| Formula | Symmetry | System | Functional | Remark | Result | experimental value |
|---|---|---|---|---|---|---|
| Ag2FeO4 | Fddd | - | r2SCAN | - | volume per atom 13.3 Å³ per atom | - |
| Nb2MoO7 | P21/c | - | r2SCAN+rVV10 | - | E_form -2.69 eV atom⁻¹ | - |
| Zn3TeSe2O4 | P21 | - | r2SCAN+rVV10 | - | E_form -1.04 eV atom⁻¹ | - |
| SrRu2Te5 | No. 31 | - | r2SCAN | - | crystallographic density D_x 6.36 g/cm³; formation energy with respect to competing phases 317 meV atom⁻¹; cohesive energy (E_coh) 3.71 eV atom⁻¹; electronic DOS g(E_F) 0.60 per eV per atom | - |
| Sc3Sn4B | C2 | - | r2SCAN | the magnetic order is undecided | magnetization M 0.01 Bohr magnetons per atom | - |
| Zn4O2NF | Cmcm | - | r2SCAN | - | crystallographic density D_x 5.17 g/cm³; formation energy with respect to competing phases 31 meV atom⁻¹; cohesive energy (E_coh) 3.45 eV atom⁻¹ | - |
| NiFe2Cl6 | No. 10 | - | r2SCAN+U+rVV10 | - | crystallographic density D_x 3.03 g/cm³; formation energy with respect to competing phases 180 meV atom⁻¹ | - |
| Ir2AsO5 | No. 12 | - | r2SCAN+rVV10 | - | crystallographic density D_x 8.89 g/cm³; formation energy with respect to competing phases 137 meV atom⁻¹; cohesive energy (E_coh) 4.98 eV atom⁻¹; electronic DOS g(E_F) 0.39 per eV per atom | - |
| Ag4P3 | No. 2 | - | r2SCAN+rVV10 | - | volume per atom 18.3 Å³ per atom | - |
| Mg3O2(TeO3) | No. 164 | - | r2SCAN+rVV10 | - | volume per atom 13.1 Å³ per atom | - |
| Cu2Ta2Se5 | No. 166 | - | r2SCAN+rVV10 | - | magnetization M 0.00 Bohr magnetons per atom | - |
| MgPd3Au | No. 15 | - | r2SCAN | - | volume per atom 15.7 Å³ per atom | - |
| VNiC | Pma2 | - | r2SCAN | - | volume per atom 9.7 Å³ per atom | - |
| Ni3MnFe2O8 | Imma | (121) surface | r2SCAN+U | - | γ_surf 1.68 J m-2 | - |
| Sr2AuGaS4 | P42/mmc | no spin | r2SCAN | - | crystallographic density D_x 4.47 g/cm³; cohesive energy (E_coh) 4.20 eV atom⁻¹ | - |
| YCoC | P4/mmm | - | r2SCAN | - | magnetization M 0.00 Bohr magnetons per atom | - |
| hafnium diarsenide | No. 62 | - | r2SCAN+rVV10 | - | E_form -0.88 eV atom⁻¹ | - |
| alpha-stannous oxide | No. 129 | - | r2SCAN | - | volume per atom 17.9 Å³ per atom | volume 18.13 Å³/atom (296 K, diffraction) |
| Ni2SnO4 | No. 65 | - | r2SCAN+U | - | shear modulus 75 GPa; Young modulus 189 GPa | - |
| YAl(BO3)2 | No. 176 | - | r2SCAN | - | E_form -3.16 eV atom⁻¹ | - |
| Al2Ti3O5 | No. 1 | - | r2SCAN+U | - | E_form -2.61 eV atom⁻¹ | - |
| Ni2VGe | No. 194 | - | PBEsol | - | crystallographic density D_x 8.20 g/cm³; formation energy with respect to competing phases 69 meV atom⁻¹; electronic DOS g(E_F) 0.92 per eV per atom | - |
| BaMnNbO5 | P-1 | - | r2SCAN+U | - | site magnetic moment (max.) 3.33 Bohr magnetons; magnetic polarization J 0.00 T; ferromagnetic stabilization energy relative to the lowest competing magnetic order -12.4 meV per magnetic atom | - |
| Ag2MgI4 | No. 121 | - | r2SCAN | - | crystallographic density D_x 4.65 g/cm³; formation energy with respect to competing phases 20 meV atom⁻¹; cohesive energy (E_coh) 2.47 eV atom⁻¹ | - |
| Mn3B4 | Immm | (150) surface | r2SCAN | - | E_vac − E_F 4.59 eV | - |
| Cr2NbO6 | No. 43 | - | r2SCAN+U | - | magnetization M 0.56 Bohr magnetons per atom | - |
| FeAl2 | No. 227 | double counting: fixed, bands: r2scan, kelvin: 600 | r2SCAN+DMFT at 600 K with a fixed double counting, paramagnetic | - | charge gap of the paramagnetic DMFT solution 0.0 eV; effective mass enhancement from dynamical mean-field theory 1.40; DMFT Sommerfeld coefficient per mole of formula units 6.3 mJ/(mol K²); max. long-lived local moment m_z (DMFT, PM phase) 0.30 Bohr magnetons; largest equal-time local moment along one axis in DMFT 1.66 Bohr magnetons | - |
| VBN2 | No. 186 | - | r2SCAN | - | magnetization M 0.00 Bohr magnetons per atom | - |
| Ag2PtZrO5 | Pnma | - | r2SCAN | - | E_form -1.44 eV atom⁻¹ | - |
| Ca2Cu2O5 | No. 15 | - | r2SCAN | - | volume per atom 13.1 Å³ per atom | - |
| TlBiHg4S4 | No. 216 | - | r2SCAN+rVV10 | - | compression modulus 37 GPa | - |
| La5Fe9O21 | No. 4 | - | a learned potential, on a structure that the potential relaxed and DFT didn't | - | equilibrium volume V_0 from ML force field relaxation only (no DFT relaxation) 14.89 Å³ per atom; ΔE_f with both energy and relaxation from an ML potential instead of DFT -2.412 eV atom⁻¹; machine-learned force field energy above the hull of competing phases (MLFF-optimised geometry, not optimised by DFT) 142 meV atom⁻¹ | - |